Computed values

Q: What does PET-MAD-S 1.6 (machine-learned potential) give for monoclinic ordered Sn0.3125Ge0.0625Si0.625 [P2] (remark: without LO-TO splitting)?
A: The highest optical phonon frequency at Γ is 452 cm⁻¹.

Q: What does DFT-LDA give for strontiofluorite (strontium fluoride) (remark: without LO-TO splitting)?
A: The highest optical phonon frequency at Γ is 301 cm⁻¹.
In experiments on it, the highest zone-centre phonon is 383 cm⁻¹ (fluorite, 300 K).

Task: estimate the vdW-DF-cx result for AgCuCl2 [P-4m2] (remark: doubtful: it relaxed to a cell whose proportions differ from the given one's by over 8%; without LO-TO splitting).
Answer: highest optical phonon frequency at Γ 248 cm⁻¹

Task: estimate the DFT (PBEsol) result for an atomically thin sheet of molybdenum disulfide (remark: without LO-TO splitting).
Answer: highest optical phonon frequency at Γ 472 cm⁻¹

Q: What does Stillinger-Weber (force field) give for a sheet of MoWS4 (+3% biaxial strain in its plane) (remark: without LO-TO splitting)?
A: The highest optical phonon frequency at Γ is 497 cm⁻¹.

Task: estimate the r2SCAN+D3(BJ) result for 1T-platinum ditelluride ([0001] axis strained by +3%, remaining dimensions unchanged) (remark: without LO-TO splitting).
Answer: highest optical phonon frequency at Γ 169 cm⁻¹

Q: What does DFT-LDA give for B2 NiGa [Pm-3m] (remark: without LO-TO splitting)?
A: The highest optical phonon frequency at Γ is 214 cm⁻¹.

Q: What does Stillinger-Weber (force field) give for monoclinic Hg5ZnS5Se [P2] (remark: without LO-TO splitting)?
A: The highest optical phonon frequency at Γ is 406 cm⁻¹.

Task: estimate the MEAM (force field) result for hcp copper (+0.8% equibiaxial strain in (0001)) (remark: without LO-TO splitting).
Answer: highest optical phonon frequency at Γ 219 cm⁻¹

Q: What does PET-OMAD-S (machine-learned potential) give for zinc-blende SiGe [F-43m] (remark: without LO-TO splitting)?
A: The highest optical phonon frequency at Γ is 403 cm⁻¹.
When Si0.5Ge0.5 (diamond-type random alloy, Fd-3m) is measured, the highest zone-centre phonon is 490 cm⁻¹ (film, 300 K, Raman scattering).

Q: What does PET-OMat-S (machine-learned potential) give for tetragonal Ba2La2MnO6 [I4/mmm] (remark: without LO-TO splitting)?
A: The highest optical phonon frequency at Γ is 664 cm⁻¹.

Q: What does DFT (PBEsol) give for Al6P5N [P31m] (+2.4% biaxial strain in the (0001) plane) (remark: without LO-TO splitting)?
A: The highest optical phonon frequency at Γ is 588 cm⁻¹.